Computed values

crystal; space group; system; theory; remark; result; measured
WV3C4; P-3m1; -; DFT (PBEsol); -; calculated E_g 0.00 eV; -
Gd2Eu3Al5; Pmmn; -; PBE+U; -; "lattice parameter along the a axis 5.761 Å; cell length b 9.392 Å; c-axis lattice parameter 9.824 Å"; -
InSb3SeTe5; Cm; -; PBE+D3(BJ); -; ΔH_f -0.12 eV atom⁻¹; -
Cd2HgTe3; I-4m2; -; DFT (PBE); -; calculated lowest direct band-gap energy E_dir 0.212 eV; -
AuCu3-type ThSn3; Pm-3m; -2% biaxial strain in the (001) plane; r2SCAN meta-GGA; -; "ρ_calc 9.229 g/cm³; mean NN distance 3.287 Å; d_min(Th–first shell) 3.287 Å; longest Th bond length in the first coordination shell 3.376 Å; strain component in the direction normal to (001) 3.286 %"; unstrained ThSn3 (L12, Pm-3m): density 9.3 g/cm³ (298 K, X-ray powder diffraction)
GeBiSbTe4; -; sheet; DFT-LDA; -; electron affinity (EA) 4.42 eV; -
ZrNbRu2Si2; Pm; at 8 GPa; r2SCAN meta-GGA; -; "lattice parameter along the a axis 6.488 Å; cell length b 3.705 Å; c-axis lattice parameter 11.07 Å; ρ_calc 8.284 g/cm³; mean NN distance 2.512 Å; d_min(Nb–first shell) 2.633 Å"; -
ordered AlP0.25Sb0.75; Pmm2; +2% (001) biaxial strain; MACE-MPA-0+D3(BJ) (machine-learned potential); without LO-TO splitting; top zone-centre optical mode 376 1/cm; -
ordered Ga0.8Al0.2P; Cm; -; GFN1-xTB (tight binding); -; atomic volume 22.3 Å³/atom; -
GeSi5; P2/m; -; GFN1-xTB (tight binding); -; atomic volume 22.3 Å³/atom; -
Mg2Cr2Zr2O9; P-3c1; -; PBE+U; -; net magnetic moment μ 0.00 μ_B/atom; -
ScInAl2N4; I-4; -1% biaxial strain in the (001) plane; DFT (PBE); -; static dielectric constant 10.9; -
zinc-blende Sn0.5Ge0.5; -; -; MACE-MPA-0 (machine-learned potential); without LO-TO splitting; top zone-centre optical mode 193 1/cm; -
TaSiC2; P63mc; -; PET-OMAD-S (machine-learned potential); -; ΔH_f 0.07 eV atom⁻¹; -
YAlO3; R-3c; -; DFT (PBEsol); -; "ρ_calc 5.405 g/cm³; mean NN distance 1.957 Å; lattice parameter along the a axis 5.260 Å; c-axis lattice parameter 12.61 Å; minimum pair distance r_min around Al sites 1.889 Å"; YAlO3 (orthorhombic perovskite, Pnma): density 5.35 g/cm³
Fe3Co2Ni; P4/mmm; under biaxial strain of +3% in the (001) plane, other dimensions fixed; DFT (PBE); -; "N(E) within ~0.2 eV of E_F 1.081 states/eV per atom; spin polarization near the Fermi level -71.12 %; max. atomic spin moment m_s 2.840 μ_B; ΔE vs. the undeformed cell 23.71 meV per atom; mean in-plane stress (negative in compression) 10.45 GPa"; -
InAlPAs; Pmm2; +2.4% biaxial strain in the (001) plane; PBE0; -; calculated lowest direct band-gap energy E_dir 2.176 eV; -
ordered Ge0.125Si0.875; I-42m; -1.5% (001) biaxial strain; DFT (PBE); -; "ΔE vs. the undeformed cell 4.896 meV per atom; mean in-plane stress (negative in compression) -2.538 GPa"; -
Pb2ZrTaO6; P4/mmm; -; DFT (PBEsol); -; atomic volume 13.7 Å³/atom; -
InScN2; P4/mmm; -; WC; doubtful; directional harmonic mean hole mass ⟨1/m_h*⟩⁻¹ 0.521 m_0; -
tetragonal WSi2; I4/mmm; -3.6% biaxial strain in the (001) plane, other dimensions held; DFT (PBE); -; "N(E) within ~0.2 eV of E_F 0.102 states/eV per atom; ΔE vs. the undeformed cell 65.90 meV per atom; mean in-plane stress (negative in compression) -23.37 GPa"; -
w-BN; P63mc; +0.8% biaxial strain in the (11-20) plane; GFN1-xTB (tight binding); -; atomic volume 6.0 Å³/atom; unstrained BN (F-43m): volume 5.91 Å³/atom (diffraction)
GeBi2Se2Te2; R3m; -; rVV10; -; "ρ_calc 6.860 g/cm³; mean NN distance 2.981 Å; lattice parameter along the a axis 4.294 Å; c-axis lattice parameter 41.10 Å; average Bi-site bond length (6 nearest neighbors) 3.071 Å"; -
Sn2CGe; Pmn21; P = 1 GPa; DFT (PBEsol); -; "longest Ge bond length in the first coordination shell 2.620 Å; relative change in volume ΔV/V_0 -1.246 %"; -
MnP-type PtGe; Pnma; -; PET-OMAD-S (machine-learned potential); -; atomic volume 16.1 Å³/atom; volume 16.08 Å³/atom (diffraction)
C3Si5; P3m1; -; GFN1-xTB (tight binding); -; atomic volume 13.7 Å³/atom; -
Zn3CdS3Se; Amm2; -; r2SCAN meta-GGA; -; compression modulus 69 GPa; -
Si4GeCSn2; Cm; +0.75% (001) biaxial strain; DFT-LDA; -; atomic volume 20.2 Å³/atom; -
δ′-NbN; P63/mmc; -; DFT (PBE); -; "N(E) within ~0.2 eV of E_F 0.302 states/eV per atom; ⟨v_F⟩ 4.321 10⁵ m/s"; -
RbNaMnO2; Cccm; -; r2SCAN meta-GGA; -; net magnetic moment μ 0.00 μ_B/atom; -
corundum-type Mg4Ta2O9; P-3c1; -; MACE-MPA-0 (machine-learned potential); -; atomic volume 11.2 Å³/atom; volume 10.82 Å³/atom (diffraction)
B4PN3; P-43m; -; DFT (PBEsol); without LO-TO splitting; top zone-centre optical mode 1160 1/cm; -